Computed values

Task: estimate the DFT-LDA result for orthorhombic InI (space group Cmcm) (at 2 GPa).
Answer: calculated band-gap energy 0.40 eV

Experimentally, BN (h-BN, P63/mmc) has a band gap of 5.9 eV (approximate).
Q: What does rev-vdW-DF2 give for hexagonal BN (space group P-6m2) (started as WC type)?
A: The calculated band-gap energy is 0.00 eV.

Experiment gives NaCl (Fm-3m) a band gap of 8.5 eV.
Task: estimate the HSE06 hybrid DFT result for NaCl.
Answer: calculated band-gap energy 6.61 eV

Q: What does HSE06 hybrid DFT give for tetragonal KLiTe (space group P4/nmm) (+2% uniaxial strain along [001], other dimensions held)?
A: The calculated band-gap energy is 3.15 eV.

Experiment gives Mg0.5Zn0.5O (alloy) a band gap of 4.5 eV (film).
Task: estimate the HSE06@PBE result for hexagonal ordered Mg0.5Zn0.5O (space group P-6m2) (-2% biaxial strain in the (0001) plane).
Answer: calculated band-gap energy 3.21 eV

In experiments on unstrained PtS (P42/mmc), the band gap is 0.64 eV (thermal gap).
Q: What does DFT (PBE) give for tetragonal PtS (-0.75% uniaxial strain along [001])?
A: The calculated band-gap energy is 0.40 eV.

When unstrained PtCoO2 (delafossite 3R, R-3m) is measured, the band gap is 0 eV (metallic, no gap).
Q: What does r2SCAN meta-GGA give for PtCoO2 (space group R-3m) (+4.5% biaxial strain in the (0001) plane, other dimensions held)?
A: The calculated band-gap energy is 0.00 eV.

In experiments on Sr3NSb (Pm-3m), the band gap is 1.15 eV (powder, diffuse reflectance).
Q: What does GW (G0W0 from PBE) give for antiperovskite Sr3NSb (space group Pm-3m)?
A: The calculated band-gap energy is 0.49 eV.

Q: What does GLLB-SC give for rhombohedral ordered Ga0.5Al0.5N (space group R3m)?
A: The calculated band-gap energy is 4.36 eV.

Experiment gives YIn3 (Pm-3m) a band gap of 0 eV (L1_2, a metal, no gap).
Q: What does DFT-LDA give for AuCu3-type YIn3 (space group Pm-3m)?
A: The calculated band-gap energy is 0.00 eV.

Task: estimate the PBEsol0 result for rhombohedral ScGaPAs (space group R3m).
Answer: calculated band-gap energy 2.02 eV

In experiments on unstrained InP (sphalerite, F-43m), the band gap is 1.3 eV.
Q: What does GLLB-SC give for InP (+1.5% biaxial strain in the (111) plane, other dimensions held)?
A: The calculated band-gap energy is 1.15 eV.